First-principles data

| compound | symmetry | case | method | remark | result | measured |
|---|---|---|---|---|---|---|
| Pb2 S1 Se2 Zn1 | Imm2, no. 44 | - | DFT (PBEsol) | - | directional harmonic mean hole mass ⟨1/mh*⟩⁻¹ 0.535 m₀; isotropic shear modulus μ (Hill approximation) 14.82 GPa; E_VRH 39.01 GPa; Poisson's ratio from the Hill-averaged bulk and shear moduli 0.317; vL (polycrystal) 2.784 km/s | - |
| Al3 Co6 Ga1 Sr2 | P-6m2, no. 187 | - | SevenNet-0 (machine-learned potential) | - | average volume per atom 16.0 Å³ per atom | - |
| Au4 Ca1 Sb2 | R-3m, no. 166 | - | DFT (PBEsol) | - | min. optical phonon freq. at Γ (imag. as negative) -33.05 1/cm | - |
| Al1 O3 Ti1 | R-3, no. 148 | -0.5% (0001) biaxial strain | r2SCAN meta-GGA | - | min. optical phonon freq. at Γ (imag. as negative) -559.0 1/cm | - |
| BaNi | P63/mmc | - | DFT (PBEsol) | - | min. optical phonon freq. at Γ (imag. as negative) 39.99 1/cm | - |
| MgCdSnS3 | P3m1 | -0.5% biaxial strain in the (11-20) plane | r2SCAN meta-GGA | - | energy relative to the unstrained structure 0.405 meV atom⁻¹; average in-plane stress (σxx + σyy)/2 (tensile > 0) -0.629 GPa | - |
| Tl4InBr3I2 | C2/m | - | DFT (PBEsol) | doubtful | directional harmonic mean hole mass ⟨1/mh*⟩⁻¹ 0.428 m₀ | - |
| Pd1 Ti1 Zn2 | Pmmn, no. 59 | - | MACE-MPA-0 (machine-learned potential) | - | min. optical phonon freq. at Γ (imag. as negative) 79.49 1/cm | - |
| B1 Cl1 | P42/nmc, no. 137 | at 0.5 GPa | r2SCAN+D3(BJ) | without LO-TO splitting | highest phonon wavenumber at q = 0 (without LO–TO splitting) 1380 1/cm | B1 Cl1 (P42/nmc) at ambient pressure: highest zone-centre phonon = 1302 cm⁻¹ (Raman and infrared spectroscopy) |
| Ca2 Sr1 Te3 | P-3m1, no. 164 | - | r2SCAN meta-GGA | - | conduction-band effective mass 0.36 m₀ | - |
| Ti1 W3 | Fm-3m, no. 225 | - | r2SCAN+SOC | doubtful | average DOS within approximately ±0.2 eV of the Fermi level 0.792 states/eV per atom | - |
| B2 N1 P1 | I-42d, no. 122 | - | DD-r2SCANH | - | calculated minimum direct band gap 3.503 eV | - |
| Cs1 Na2 O6 Rb1 Zr2 | Amm2, no. 38 | - | r2SCAN meta-GGA | - | E_form -2.71 eV/atom | - |
| Ga4 S3 Se1 Te2 | Cm, no. 8 | - | WC | doubtful: it includes the strain energy of another functional's geometry | enthalpy of mixing ΔH_mix from the I41md end members Ga2Se2Te and Ga2S2Te 0.076 meV atom⁻¹ | - |
| Al1 Ga1 In3 P5 | R3m, no. 160 | - | GFN1-xTB (tight binding) | without LO-TO splitting | highest phonon wavenumber at q = 0 (without LO–TO splitting) 382 1/cm | - |
| LuMoO4Cl | P-1 | -1% biaxial strain in the (001) plane | DFT (PBEsol) | - | low-frequency dielectric constant 9.3 | - |
| Cl3 Si1 | R-3, no. 148 | at 8 GPa | HSE06+D3 | - | min. optical phonon freq. at Γ (imag. as negative) 61.86 1/cm | - |
| Bi1 Hf2 Na1 O6 | R3, no. 146 | - | SevenNet-0 (machine-learned potential) | - | average volume per atom 13.6 Å³ per atom | - |
| Cu1 Li1 Zn2 | Immm, no. 71 | - | r2SCAN+SOC | - | average DOS within approximately ±0.4 eV of the Fermi level 0.250 states/eV per atom | - |
| ZrAuAl | P63/mmc | -3% uniaxial strain along [11-20] | r2SCAN meta-GGA | - | min. optical phonon freq. at Γ (imag. as negative) -124.1 1/cm | - |
| C2 N1 O3 Y6 | C2/m, no. 12 | at 2 GPa | r2SCAN+SOC | - | average volume per atom 14.7 Å³ per atom | - |
| Ag1 C1 N1 O1 | Cmcm, no. 63 | - | r2SCAN+D3(BJ) | - | min. optical phonon freq. at Γ (imag. as negative) 21.68 1/cm | - |
| Hf5Hg | P4/mmm | - | DFT (PBEsol) | - | B0 111 GPa | - |
| C2 W1 Zr2 | R3m, no. 160 | - | r2SCAN meta-GGA | - | density ρ 9.291 g/cm³; nearest-neighbor distance averaged over all atoms 2.230 Å; a 3.233 Å; cell parameter along the c axis 23.11 Å; mean distance between the Zr site and its first-shell neighbors 2.319 Å | - |
| Fe1 Ge1 Pd1 Rh1 | F-43m, no. 216 | - | HISS | - | average DOS within approximately ±0.2 eV of the Fermi level 0.544 states/eV per atom; spin polarization near the Fermi level -34.86 %; largest local magnetic moment (spin contribution) 3.590 Bohr magnetons | - |
| Rh2Sn3Si | Fmm2 | - | DFT (PBEsol) | - | B0 138 GPa | - |
| Mo1 V2 | I4/mmm, no. 139 | - | DFT (PBEsol) | - | average DOS within approximately ±0.2 eV of the Fermi level 1.149 states/eV per atom; mean Fermi velocity ⟨vF⟩ 4.148 10⁵ m/s; direction-averaged ωp 7.243 eV; ab-plane unscreened plasma frequency 7.450 eV; c-axis unscreened plasma energy 6.809 eV; orientationally averaged ρλ figure of merit 4.987 10⁻¹⁶ Ω m² | - |
| Rh3P3ICl5 | P31m | - | DFT-LDA | doubtful | low-frequency dielectric constant 11.7 | - |
| NbRhSn half-Heusler | - | - | PET-OMAD-S (machine-learned potential) | without LO-TO splitting | highest phonon wavenumber at q = 0 (without LO–TO splitting) 226 1/cm | - |
| Mn1 Na2 S4 Sn1 | I-4, no. 82 | at the lattice parameters of Na2MnSnSe4 | DFT (PBEsol) | - | frequency of the highest optical mode at Γ in the computed cell 321.3 1/cm; largest local magnetic moment (spin contribution) 4.151 Bohr magnetons | - |
| Ge5 Si3 | Amm2, no. 38 | - | DFT (PBEsol) | - | min. optical phonon freq. at Γ (imag. as negative) 63.93 1/cm | - |
| L21 ZrAu2In | - | - | HISS | doubtful | mean Fermi velocity ⟨vF⟩ 9.536 10⁵ m/s | - |